Calculated properties

[r2SCAN+rVV10] tetragonal AgSnTe2 (P4/mmm): plasma frequency along a = 4.55 eV, plasma frequency along b = 4.55 eV, plasma frequency along c = 5.72 eV, highest plasma frequency of any direction = 5.72 eV
[PET-MAD, anharmonic (SCPH), on a structure that the potential relaxed and DFT didn't] LaGa3B4O12 (R32), temperature: 300: anharmonicity σ, without zero-point motion, at 300 K by SCPH in a learned potential = 0.19
[r2SCAN meta-GGA] Hf4ZrN5 (I4/m): spread of the superconducting gap over the Fermi surface in r2SCAN = 50 %, coherence length without defects in r2SCAN = 64 nm, London penetration depth without defects in r2SCAN = 33 nm, product of λ and the phonons' mean square energy in r2SCAN = 1122 meV², logarithmic mean energy of the phonons that couple = 24.0 meV
[G₀W₀@r2SCAN] orthorhombic SrIrGa4 (Pmma): lifetime of electrons at 2 eV by G0W0 = 13.7 fs, inelastic mean free path of electrons at 2 eV by G0W0 = 5.9 nm, inelastic mean free path of electrons at 5 eV by G0W0 = 1.3 nm, lifetime of holes at 2 eV by G0W0 = 7.0 fs, inelastic mean free path of holes at 2 eV by G0W0 = 2.0 nm
[HSE06 hybrid DFT] orthorhombic SiNCl (Pca21): energy of formation = -1.27 eV/atom
[r2SCAN meta-GGA] monoclinic V3N2 (C2/m): net moment = 0.00 μB/atom
[r2SCAN meta-GGA] hexagonal Zr4TlC3 (P63/mmc), (10-10) surface: work function = 3.53 eV
[r2SCAN+rVV10] monoclinic Ba2GeP2 (P21/c): bulk modulus = 42 GPa
[HSE06 hybrid DFT] orthorhombic Cu2ZnGeS4: net moment = 0.00 μB/atom
[r2SCANh] monoclinic Ba7W4O19 (C2/m): net moment = 0.00 μB/atom
[PBEsol, from the optical spectrum] Ti4GeN3 (P63/mmc), wavelength: 633, thickness: 10: plasma energy of the free electrons = 4.30 eV
[HSE06+D3] hexagonal CdSe (P6222): energy of formation = -0.63 eV/atom; vs lab value: CdSe (P63mc): formation enthalpy = -144.8 kJ/mol
[r2SCAN+rVV10] Rb2GeP2 (Ibam): calculated band gap = 1.38 eV
[r2SCAN meta-GGA] B1 DyAs (remark: 4f moments left out): net moment = 0.00 μB/atom
[r2SCAN meta-GGA] orthorhombic ErMnSi (Pnma): bulk modulus = 89 GPa
[Boltzmann equation in r2SCAN] Hg2ZnTe3 (Cc): share of the lattice thermal conductivity that is tunnelling between modes at 300 K by the Boltzmann equation in r2SCAN = 12.95 %, ratio of the best direction's lattice thermal conductivity to the worst's at 300 K by the Boltzmann equation in r2SCAN = 1.33, lattice thermal conductivity in its worst direction at 300 K by the Boltzmann equation in r2SCAN = 0.61 W/(m K), mean width of the phonons, as a share of their frequency, at 300 K by the Boltzmann equation in r2SCAN = 6.08 %, mean lattice thermal conductivity at 300 K by the Boltzmann equation in r2SCAN = 0.72 W/(m K), mean lattice thermal conductivity in r2SCAN at 300 K in grains of 50 nm = 0.4 W/(m K)
[r2SCAN meta-GGA] FeSi-type RuSi (P213): calculated least direct gap = 0.40 eV; vs lab value: band gap = 0.31 eV (activated resistivity)
[r2SCAN meta-GGA] rhombohedral Sn2O3 (R-3): bulk modulus = 29 GPa
[r2SCAN with spin-orbit coupling] rhombohedral Y2GeBr2 (R-3m): inversion energy by r2SCAN (negative if inverted) = 0.81 eV
[r2SCAN meta-GGA] NbVInC (P63mc), (10-10) surface: work function = 4.02 eV
[HSE06 hybrid DFT] Cu2CdSiTeS3 (Pmn21): calculated band gap = 1.59 eV
[r2SCAN meta-GGA] orthorhombic Y2RhSi (Amm2): resistivity at 300 K of a square wire 8 nm wide in r2SCAN = 73.6 μΩ cm
[r2SCAN's bands fitted to HSE06's (with spin-orbit coupling)] tetradymite-type Sb2Te2S (R-3m), temperature: 600, bands: hse06, carriers: electrons, doping: 19: band gap of the bands used, in HSE06 with spin-orbit coupling = 0.36 eV
[a fit to the RPA's screening (on r2SCAN's bands)] Mg2SnSiP4 (I-4): inverse range of the screening = 1.18 Å⁻¹